Calculations on rutile-type osmium(IV) oxide with PBE (remark: without LO-TO splitting) yield a top zone-centre optical mode of 690 cm-1. Experimentally, it has a highest zone-centre phonon of 726 cm⁻¹ (single crystal, polarized Raman). Calculations on trigonal BeZnS2 (P3m1, no. 156) with PBEsol yield a bulk modulus K of 86 GPa.